Calculated properties

Ag2GeHgSTe3 (space group P1), carriers: holes
functional: HSE06 hybrid DFT
hole mass in HSE06, in the lightest direction: 0.25 mₑ
hole mass in HSE06, in the heaviest direction: 1.30 mₑ
assured density-of-states mass of the holes in HSE06: 0.48 mₑ
complexity factor of the holes in HSE06: 1.1
assured complexity factor of the holes in HSE06: 1.1
least vertical distance from the holes' band to the next, near its edge, in HSE06: 0.11 eV

GeO8Zr3 (space group I-42m)
functional: r2SCAN meta-GGA
volume: 11 Å³ per atom
measured: volume = 10.91 Å³/atom (diffraction)

orthorhombic GeS (space group Pnma)
functional: r2SCAN+D4
formation energy: -0.3 eV per atom
measured: formation enthalpy = -69 kJ/mol (298 K)

Ge7Sb2Te10 (space group R3m), no spin
functional: r2SCAN+rVV10
density: 6.19 g/cm³
cohesive energy: 3.14 eV/atom
states at Fermi level: 0.148 per eV per atom
measured: Ge7Sb2Te10 (trigonal): density = 6.314 g/cm³ (calculated from X-ray cell)